(100)-oriented Ga₅NP₃As surface in Imm2, no. 44, 5.6 Å thick / r2SCAN0 / calculated VBM–CBM gap 1.30 eV
CdHgBe2S4 in P3m1, (11-20) surface, 9.3 Å film / DFT (PBEsol) / calculated VBM–CBM gap 1.59 eV
TiNbVTaO₈ in Pm, no. 6 / DFT (r2SCAN) / calculated VBM–CBM gap 0.00 eV
Be₄Te₃Se in P4̄3m, no. 215 / GLLB-SC / calculated VBM–CBM gap 3.07 eV
tantalum disilicide (TaSi₂) in I4/mmm, no. 139, (110) facet, 9.3 Å thick / DFT (PBEsol) / calculated VBM–CBM gap 0.00 eV; vs experiment: bulk TaSi2 (P6422): band gap 0 eV (a metal, no gap)
NiAs₂O₆ in P3̄1m, no. 162 / DFT (PBE) (remark: doubtful) / calculated VBM–CBM gap 1.14 eV
Nb₃VC₂ (niobium vanadium carbide) in P3m1, no. 156, (112̄0) facet, 4.6 Å thick / DFT (PBE) / calculated VBM–CBM gap 0.00 eV
Pb₂LaNbS₃O₃ in Pmm2, no. 25 / MS2 / calculated VBM–CBM gap 1.72 eV
(112̄0)-oriented wurtzite tin carbide surface, H-terminated 7.1 Å slab / HSE06@PBE / calculated VBM–CBM gap 3.48 eV
rhombohedral antimony triselenide, 2D sheet, 1 monolayer / DFT-LDA / calculated VBM–CBM gap 0.51 eV; vs experiment: bulk Sb2Se3 (phase not stated): band gap 1.2 eV (direct, approximate value)
TiSTe in P3m1, no. 156, 2D sheet, 1 monolayer / DFT-LDA / calculated VBM–CBM gap 0.00 eV
(110)-oriented alpha-cristobalite gallium orthophosphate surface, 9.7 Å thick / DFT-LDA / calculated VBM–CBM gap 3.97 eV; vs experiment: bulk GaPO4 (P3121): band gap 7.1 eV
HfTaNb2N4 in P3m1, (11-20) surface, 6.0 Å film / DFT (r2SCAN) / calculated VBM–CBM gap 0.00 eV
(100)-oriented In₅P₃As₂ surface in I4̄m2, no. 119, 6.4 Å thick / DFT (PBE) / calculated VBM–CBM gap 0.56 eV; vs experiment: In5P3As2 (alloy, F-43m): band gap 0.93 eV (film, 4 K, photoluminescence)
(112̄0)-oriented MgSnSSe surface in R3m, no. 160, 3.9 Å thick / HSE06@PBE / calculated VBM–CBM gap 3.04 eV
cadmium telluride (CdTe) / PBE0 / calculated VBM–CBM gap 2.03 eV; vs experiment: band gap 1.5 eV (bulk)